Computed values

Within HSE06+SOC, p-type carriers in BaBi2O6 [No. 162] is found to have a S at carrier concentration 1e+18 cm⁻³ and T = 600 K of 865 μV K⁻¹, a S at carrier concentration 1e+19 cm⁻³ and T = 600 K of 666 μV K⁻¹, a S at carrier concentration 1e+20 cm⁻³ and T = 600 K of 468 μV K⁻¹ and a S at carrier concentration 1e+21 cm⁻³ and T = 600 K of 272 μV K⁻¹. gamma-selenium dioxide was studied in r2SCAN+rVV10 and r2SCAN, where its C11 equals 146 GPa, its C12 equals 13.8 GPa, its C13 equals 8.8 GPa, its C22 equals 54.9 GPa, its C23 equals 22.7 GPa and its C33 equals 31.1 GPa. Free carriers (electrons) in AuInSe2 [No. 121] was studied in r2SCAN+SOC, where its (PF/τ)_max (300 K, abs(S) ≥ 100 μV/K) equals 2.7 ×10¹⁰ W/(m K² s). Within r2SCAN+rVV10 and r2SCAN, SbAs3Se6 [No. 11] is found to have an effective longitudinal optical phonon frequency of 17 meV. Within r²SCAN, hexagonal perovskite Ba3DyRu2O9 is found to have a Ba-projected ⟨ωph⟩ of 90 cm⁻¹, a Dy-projected ⟨ωph⟩ of 153 cm⁻¹, a Ru-projected ⟨ωph⟩ of 268 cm⁻¹ and an O-projected ⟨ωph⟩ of 382 cm⁻¹. CdSnAsP [No. 9] (T/K = 600) was studied in r2SCAN+rVV10, where its phononic part of the thermal conductivity equals 4.4 W/m-K, its lattice contribution to thermal conductivity in the isotopically pure limit equals 4.4 W/m-K, its phonon thermal conductivity κph in grains of size 100 nm equals 2.1 W/m-K, its thermal diffusivity α (lattice only) equals 2.9 mm²/s, its isochoric heat capacity per unit volume equals 1.53 MJ/(m³ K) and its heat-capacity-weighted anharmonic phonon linewidth as a percentage of frequency equals 2.8. Ti2CN [No. 123] was studied in r²SCAN, where its orientation-averaged linear CTE (100 K) equals 2.1 10⁻⁶/K, its orientation-averaged linear CTE (200 K) equals 5.1 10⁻⁶/K, its orientation-averaged linear CTE (300 K) equals 6.8 10⁻⁶/K, its orientation-averaged linear CTE (400 K) equals 7.7 10⁻⁶/K, its orientation-averaged linear CTE (500 K) equals 8.2 10⁻⁶/K and its orientation-averaged linear CTE (700 K) equals 8.7 10⁻⁶/K. Experimentally, TiC0.5N0.5 (alloy, Fm-3m) has a linear thermal expansion coefficient of 8.8 10⁻⁶/K (298 to 1273 K, high-temperature powder XRD). Within r²SCAN, ZrAl3-type MgPd3 is found to have a √⟨u²⟩ per Cartesian component for Mg at 0 K of 0.056 Å and a √⟨u²⟩ per Cartesian component for Pd at 0 K of 0.037 Å. BiRhSe [No. 198] was studied in r²SCAN, where its frequency-pressure slope of the highest phonon mode equals 3.8 cm-1/GPa, its γi of the highest-frequency mode equals 1.92, its minimum of −∂ln ωi/∂ln V over modes with ωi ≥ 50 cm-1 equals 0.7 and its incompressibility equals 112 GPa. Within r²SCAN, SmBS3 [No. 33] (T/K = 300) is found to have a lattice contribution to the thermal conductivity parallel to a of 1.6 W/m-K, a lattice thermal conductivity along the b axis of 1.4 W/m-K and a c-axis lattice thermal conductivity of 1.9 W/m-K. Within r²SCAN, LiRhS2 [No. 164] is found to have a √⟨u²⟩ per Cartesian component for Li at 0 K of 0.103 Å, a √⟨u²⟩ per Cartesian component for Rh at 0 K of 0.033 Å and a √⟨u²⟩ per Cartesian component for S at 0 K of 0.047 Å. Ba3MgTaNbO9 [No. 156] (T/K = 600) was studied in r²SCAN, where its lattice contribution to the thermal conductivity parallel to a equals 2.9 W/m-K, its lattice thermal conductivity along the b axis equals 2.9 W/m-K and its c-axis lattice thermal conductivity equals 2.5 W/m-K. Ba6SnNb4O18 [No. 166] was studied in r²SCAN, where its mass-specific isochoric heat capacity at 298 K equals 0.365 kJ/(kg K). Within r2SCAN+rVV10, SnHPO3 (tin(II) phosphite) [No. 9] is found to have a H–P nearest-neighbor distance of 1.40 Å, a P–O nearest-neighbor distance of 1.52 Å and a Sn–O nearest-neighbor distance of 2.13 Å. P-type carriers in In2TeSe4 [No. 87] was studied in HSE06+SOC, where its S at carrier concentration 1e+18 cm⁻³ and T = 900 K equals 809 μV K⁻¹, its S at carrier concentration 1e+19 cm⁻³ and T = 900 K equals 611 μV K⁻¹, its S at carrier concentration 1e+20 cm⁻³ and T = 900 K equals 413 μV K⁻¹ and its S at carrier concentration 1e+21 cm⁻³ and T = 900 K equals 214 μV K⁻¹. Within r2SCAN+SOC, p-type carriers in rock-salt barium oxide is found to have a largest ratio of power factor to scattering time at room temperature of 29 ×10¹⁰ W/(m K² s), a largest ratio of power factor to scattering time at 600 K of 80 ×10¹⁰ W/(m K² s) and a largest ratio of power factor to scattering time at 900 K of 130 ×10¹⁰ W/(m K² s).